DFT results

When unstrained BaSi2 (P-3m1) is measured, the volume is 25.20 Å³/atom (diffraction). DFT (LDA) predicts that trigonal barium disilicide in P-3m1 (-1% uniaxial strain along [1-100]) has a volume of 24.0 Å³/atom.
DFT-r2SCAN predicts that SrFe2Se6 in P-31m (remark: doubtful) has a volume of 24.4 Å³/atom.
DFT (LDA) gives H4GeNCl3 in R3 (remark: doubtful: it relaxed to a cell whose proportions differ from the given one's by over 8%) a volume of 15.0 Å³/atom.
PET-OMAD-S (machine-learned potential) gives HfWSi2C4 in P3m1 (P3m1 order with 30% unlike pairs) a volume of 12.3 Å³/atom.
When C16H8N2 (P-1) is measured, the volume is 10.38 Å³/atom (103 K, diffraction). PET-OMat-S+D3(BJ) (machine-learned potential) gives C16H8N2 in P-1 a volume of 10.0 Å³/atom.
DFT-r2SCAN gives trigonal CoCu2In3 in P-3m1 a volume of 15.9 Å³/atom.
DFT (LDA) predicts that MgHgZnSe3 in P63mc (at 6 GPa) has a volume of 23.4 Å³/atom.
As measured, unstrained MgGa (I41/a) has a volume of 19.16 Å³/atom (diffraction). DFT-r2SCAN predicts that monoclinic MgGa in C2/m (-0.8% uniaxial strain along [001]) has a volume of 18.8 Å³/atom.
Experiment gives C20H14S2 (P21/c) at ambient pressure a volume of 10.11 Å³/atom (93 K, diffraction). rVV10 predicts that monoclinic C20H14S2 in P21/c (at 1 GPa) has a volume of 9.2 Å³/atom.
HSE12s gives orthorhombic Zr4Ti2MoBi in Amm2 a volume of 20.7 Å³/atom.
DFT-PBEsol predicts that rhombohedral germanium carbide in R-3m has a volume of 12.4 Å³/atom.
DFT (LDA) predicts that tetragonal YHfNi2 in P4/mmm has a volume of 16.4 Å³/atom.
WC predicts that Zn2HgSe2Te in Cm has a volume of 26.0 Å³/atom.
PET-MAD-S 1.6 (machine-learned potential) gives tetragonal Ta3Si in I-4 a volume of 16.8 Å³/atom.
Experimentally, C24H10F24N10Rh2 (P-1) has a volume of 12.58 Å³/atom (100 K, diffraction). SevenNet-l3i5+D3(BJ) (machine-learned potential) predicts that C24H10F24N10Rh2 in P-1 has a volume of 12.4 Å³/atom.
DFT-HSE06 predicts that monoclinic LaY2In3Se6 in C2/m (C2/m order with 67% unlike pairs) has a volume of 29.7 Å³/atom.
PET-MAD-S 1.6 (machine-learned potential) gives orthorhombic Mg2AgH5 in Cmcm a volume of 10.7 Å³/atom.
When Fe3Ge (P63/mmc) is measured, the volume is 12.21 Å³/atom (diffraction). DFT-PBEsol gives D019 Fe3Ge a volume of 11.5 Å³/atom.
PET-OMat-S (machine-learned potential) predicts that cubic Pt7Ge in Fm-3m has a volume of 15.6 Å³/atom.
Experimentally, unstrained Li3PO4 (Pnma) has a volume of 9.89 Å³/atom (diffraction). r2SCAN+D3(BJ)-ATM gives Li3PO4 in Pnma (+2% biaxial strain in the (010) plane) a volume of 9.8 Å³/atom.
r2SCAN+rVV10 gives tetragonal TiRhAgAl in I-4m2 a volume of 15.1 Å³/atom.
DFT-r2SCAN predicts that orthorhombic In3GaAs2Sb2 in Pmm2 has a volume of 30.2 Å³/atom.
DFT-HSE06 predicts that trigonal Ru2IrO6 in P-3m1 has a volume of 9.2 Å³/atom.
DFT-r2SCAN gives TiNb3Co2Si4 in C2 a volume of 13.9 Å³/atom.
DFT-PBEsol gives tetragonal MgScRhPt in P4/nmm a volume of 15.8 Å³/atom.
In the lab, Au3In (Pmmn) shows a volume of 17.98 Å³/atom (diffraction). BEEF-vdW predicts that tetragonal Au3In in I4/mmm has a volume of 19.7 Å³/atom.
rev-vdW-DF2 predicts that CuGaP2Se6 in P-31c has a volume of 22.4 Å³/atom.
DFT-r2SCAN gives monoclinic Mn2Hg3Se2Te3 in C2/m a volume of 26.1 Å³/atom.
SCAN+rVV10 gives tetragonal calcium hydride fluoride in P4222 a volume of 13.3 Å³/atom.
Measurements on ZrNi2Si2 (I4/mmm) find a volume of 13.61 Å³/atom (diffraction). DFT-HSE06 gives tetragonal ZrNi2Si2 in I4/mmm a volume of 13.5 Å³/atom.
DFT-PBEsol predicts that orthorhombic RhCo3Ni2 in Amm2 (+1.2% biaxial strain in the (001) plane) has a volume of 11.2 Å³/atom.
Experiment gives C3H8ClNO4 (P21/c) at ambient pressure a volume of 9.71 Å³/atom (293 K, diffraction). rVV10 gives monoclinic C3H8ClNO4 in P21/c (at 3 GPa) a volume of 8.0 Å³/atom.